At the HSE06+D3 level, half-Heusler TiCoSn shows a formation energy of -0.3 eV atom⁻¹.
At the HSE06+D3 level, Dy3Ga5O12 garnet (remark: 4f levels left out) shows a calculated direct band gap of 5.45 eV.
At the PBEsol level, Y5Pb3 (P63/mcm) shows a magnetic moment of 0.0 μ_B/atom.
According to vdW-DF2, potassium red bronze (KMo3O9) has a volume of 15 A^3/atom. Measurements on KMo3O9 (C2/m) find a volume of 13.59 Å³/atom (diffraction).
According to PET-MAD (a learned potential that was trained on r²SCAN), at its own relaxed structure and not DFT's, A15 Mo3Ga (Pm-3n) has a volume of 15 A^3/atom. When it is measured, the volume is 15.05 Å³/atom (35 K, diffraction).
According to MS2, perovskite KMgF3 (Pm-3m) has a unit cell dimension a of 3.982 Å. Experiment gives it a = 4.01 Å (perovskite, cubic or pseudocubic cell).
At the HSE06 level, L21 Rh2CuSn shows a volume of 14 A^3/atom. Experiment gives it a volume of 14.51 Å³/atom (diffraction).
At the PBE0 level, triclinic thallium antimony sulfide shows a volume of 29 A^3/atom. When TlSbS2 (P-1) is measured, the volume is 26.66 Å³/atom (diffraction).
According to PBE, YbAs (ytterbium arsenide) (Fm-3m) has a formation energy of -1.1 eV atom⁻¹. Measurements on it find a formation enthalpy of -61.8 kcal/mol (NaCl structure).
According to r²SCAN0, CsSnI3 (cesium tin iodide) (Pnma) (remark: it relaxed far from the starting structure) has a calculated band gap of 1.8 eV.
According to rev-vdW-DF2, Li2SO4·H2O (P21) has a formation energy of -1.7 eV atom⁻¹. In the lab, it shows a formation enthalpy of -414.2 kcal/mol for Li2SO4(H2O) (298 K).
According to optB86b-vdW, Pb5S2I6 (C2/m) has a unit cell dimension a of 14.393 Å, a b of 4.446 Å, a lattice parameter c of 14.664 Å and a β angle of 97.96 deg. As measured, it has a = 14.338, b = 4.437, c = 14.552 Å (single crystal, single-crystal X-ray diffraction, on the paper's own axes).